{"formula": "K₂Li₁₄Zr₃O₁₄", "sg": "Immm", "xc": "DFT-r2SCAN", "first moment of the normalized potassium partial phonon density of states [cm⁻¹]": 101, "first moment of the normalized lithium partial phonon density of states [cm⁻¹]": 457, "first moment of the normalized zirconium partial phonon density of states [cm⁻¹]": 229, "first moment of the normalized oxygen partial phonon density of states [cm⁻¹]": 401}
{"formula": "SrWON2", "sg": "Pca21", "xc": "DFT-r2SCAN", "first moment of the normalized strontium partial phonon density of states [cm⁻¹]": 133, "first moment of the normalized tungsten partial phonon density of states [cm⁻¹]": 188, "first moment of the normalized oxygen partial phonon density of states [cm⁻¹]": 393, "first moment of the normalized nitrogen partial phonon density of states [cm⁻¹]": 532}
{"formula": "HfFe₄Al₈", "sg": "I4/mmm", "xc": "DFT-r2SCAN", "first moment of the normalized hafnium partial phonon density of states [cm⁻¹]": 98, "first moment of the normalized iron partial phonon density of states [cm⁻¹]": 231, "first moment of the normalized aluminum partial phonon density of states [cm⁻¹]": 291}
{"formula": "Ga2GeO4F2", "sg": "Pnma", "xc": "DFT-r2SCAN", "first moment of the normalized gallium partial phonon density of states [cm⁻¹]": 249, "first moment of the normalized germanium partial phonon density of states [cm⁻¹]": 308, "first moment of the normalized oxygen partial phonon density of states [cm⁻¹]": 510, "first moment of the normalized fluorine partial phonon density of states [cm⁻¹]": 325}
{"formula": "Ag₃SnCl₈", "sg": "C222", "xc": "r²SCAN+rVV10", "first moment of the normalized silver partial phonon density of states [cm⁻¹]": 83, "first moment of the normalized tin partial phonon density of states [cm⁻¹]": 148, "first moment of the normalized chlorine partial phonon density of states [cm⁻¹]": 165}
{"formula": "Ca3Al3TaSi2O14", "sg": "P321", "xc": "DFT-r2SCAN", "first moment of the normalized calcium partial phonon density of states [cm⁻¹]": 193, "first moment of the normalized aluminum partial phonon density of states [cm⁻¹]": 461, "first moment of the normalized tantalum partial phonon density of states [cm⁻¹]": 178, "first moment of the normalized silicon partial phonon density of states [cm⁻¹]": 593, "first moment of the normalized oxygen partial phonon density of states [cm⁻¹]": 490}
{"formula": "SrThBr₆", "sg": "Pmma", "xc": "r²SCAN+rVV10", "first moment of the normalized strontium partial phonon density of states [cm⁻¹]": 107, "first moment of the normalized thorium partial phonon density of states [cm⁻¹]": 89, "first moment of the normalized bromine partial phonon density of states [cm⁻¹]": 111}
{"formula": "Bi₂PdO₄", "sg": "P4/ncc", "xc": "DFT-r2SCAN", "first moment of the normalized bismuth partial phonon density of states [cm⁻¹]": 104, "first moment of the normalized palladium partial phonon density of states [cm⁻¹]": 200, "first moment of the normalized oxygen partial phonon density of states [cm⁻¹]": 396}
{"formula": "2Ha-TaSe₂", "xc": "r²SCAN+rVV10", "phonon band center [cm⁻¹]": 163, "Debye temperature θ_D from the average phonon frequency [K]": 312, "largest phonon band gap [cm⁻¹]": 12, "zero-point energy correction [meV per atom]": 30.2, "c_v at 298 K [kJ/(kg K)]": 0.208, "measured": "Debye temperature = 202 K (2H, calorimetric, specific heat)"}
{"formula": "AgB2O4", "sg": "I-42d", "xc": "DFT-r2SCAN", "first moment of the normalized silver partial phonon density of states [cm⁻¹]": 157, "first moment of the normalized boron partial phonon density of states [cm⁻¹]": 823, "first moment of the normalized oxygen partial phonon density of states [cm⁻¹]": 582}
{"formula": "Ta₂GaC MAX phase", "xc": "DFT-r2SCAN", "first moment of the normalized tantalum partial phonon density of states [cm⁻¹]": 153, "first moment of the normalized gallium partial phonon density of states [cm⁻¹]": 153, "first moment of the normalized carbon partial phonon density of states [cm⁻¹]": 637}
{"formula": "Zn2Mn2Nb2O9", "sg": "P-3c1", "xc": "r²SCAN+U", "first moment of the normalized zinc partial phonon density of states [cm⁻¹]": 159, "first moment of the normalized manganese partial phonon density of states [cm⁻¹]": 188, "first moment of the normalized niobium partial phonon density of states [cm⁻¹]": 252, "first moment of the normalized oxygen partial phonon density of states [cm⁻¹]": 421}
{"formula": "Ba₃Mg₂Cu₂P₄", "sg": "P3̄m1", "xc": "DFT-r2SCAN", "first moment of the normalized barium partial phonon density of states [cm⁻¹]": 89, "first moment of the normalized magnesium partial phonon density of states [cm⁻¹]": 250, "first moment of the normalized copper partial phonon density of states [cm⁻¹]": 115, "first moment of the normalized phosphorus partial phonon density of states [cm⁻¹]": 226}
{"formula": "Cr2HfS4", "sg": "C2/m", "xc": "DFT-r2SCAN", "first moment of the normalized chromium partial phonon density of states [cm⁻¹]": 195, "first moment of the normalized hafnium partial phonon density of states [cm⁻¹]": 110, "first moment of the normalized sulfur partial phonon density of states [cm⁻¹]": 246}
{"formula": "Ta3B4", "sg": "Immm", "xc": "DFT-r2SCAN", "first moment of the normalized tantalum partial phonon density of states [cm⁻¹]": 170, "first moment of the normalized boron partial phonon density of states [cm⁻¹]": 600}
{"formula": "Sr₂FeSbO₆", "sg": "P2₁/c", "xc": "r²SCAN+U", "first moment of the normalized strontium partial phonon density of states [cm⁻¹]": 132, "first moment of the normalized iron partial phonon density of states [cm⁻¹]": 249, "first moment of the normalized antimony partial phonon density of states [cm⁻¹]": 252, "first moment of the normalized oxygen partial phonon density of states [cm⁻¹]": 399}